In experiments on unstrained MgGeO3 (Pbca), the optical gap is 5.68 eV (polycrystal, 295 K, diffuse reflectance). We ran PBE0@PBE on MgGeO₃ (magnesium metagermanate) (space group C2/m) ((001) plane strained biaxially by +2%) and found that its calculated smallest direct gap is 5.244 eV.
We ran HSE06@PBE on MoO₁₂W₃ (space group P4/mmm) ((110) biaxial strain, ε∥ = +2%, ε⊥ = 0) and found that its calculated smallest direct gap is 1.844 eV.
We ran PBE+D3(BJ) on BiCuO₃Sr (space group Cmcm) and found that its calculated smallest direct gap is 1.537 eV.
Measurements on Al2O5Si (Pnma) find a band gap of 9.1 eV (single crystal, XPS valence edge plus core-level electron energy loss onset). We ran HSE06@PBE on Al₂O₅Si (space group Cmcm) and found that its calculated smallest direct gap is 7.656 eV.
When CdPbS₂ (space group P3m1) (fixed CdHgS₂ cell) is calculated with GGA-PBE, the calculated smallest direct gap is 1.736 eV.
When Ga₄Se₃Te (space group P3m1) is calculated with PBEsol+D3(BJ), the calculated smallest direct gap is 0.398 eV.
When S₂Se₂SiSn (space group P2/m) is calculated with PBE+D3(BJ), the calculated smallest direct gap is 0.791 eV.
We ran HSE06@PBE on Li8ZrO6 (space group R-3) (+3.6% shear strain between [11-20] and [1-100]) and found that its calculated smallest direct gap is 7.172 eV.
As measured, SrSe (NaCl type, Fm-3m) at ambient pressure has a smallest direct gap of 4.47 eV (single crystal, 2 K, direct gap at X point). When NaCl-type strontium selenide (pressurized to 1 GPa) is calculated with GW (G₀W₀@PBE), the calculated smallest direct gap is 4.150 eV.
We ran HSE on Ge₅Si₃ (space group P3m1) and found that its calculated smallest direct gap is 0.944 eV.
As measured, unstrained SnO2 (rutile, P42/mnm) has a band gap of 3.59 eV (direct forbidden). When tetragonal rutile tin dioxide ((001) plane strained biaxially by +2%) is calculated with HSE06@PBE, the calculated smallest direct gap is 2.552 eV.
When AlAsGaP (space group Pmc2₁) is calculated with GGA-PBEsol, the calculated smallest direct gap is 1.204 eV.
We ran optB88-vdW on S₂SeSn₃ (space group C2/m) (uniaxially strained by +2% along [001]) and found that its calculated smallest direct gap is 0.317 eV.
We ran PBE+D3(BJ) on Sn2S3Se (space group P3m1) (at 1 GPa) and found that its calculated smallest direct gap is 0.995 eV.
Experiment gives AlGaO3 (alloy, R-3c) a band gap of 6.45 eV (film, XPS energy-loss onset). We ran HSE06@PBE on AlGaO₃ (space group R3c) (uniaxially strained by -1% along [0001]) and found that its calculated smallest direct gap is 5.413 eV.
When AlLa₂LuO₆ (space group P6̄m2) is calculated with mBJ, the calculated smallest direct gap is 5.192 eV.